Calculated properties

With PBE+D3, we obtain for InBr (Cmcm) a lattice constant a of 4.513 Å, a lattice constant b of 12.220 Å and a lattice constant c of 4.576 Å. As measured, InBr (Cmcm) has a = 4.46, b = 12.39, c = 4.73 Å (diffraction, on the paper's own axes).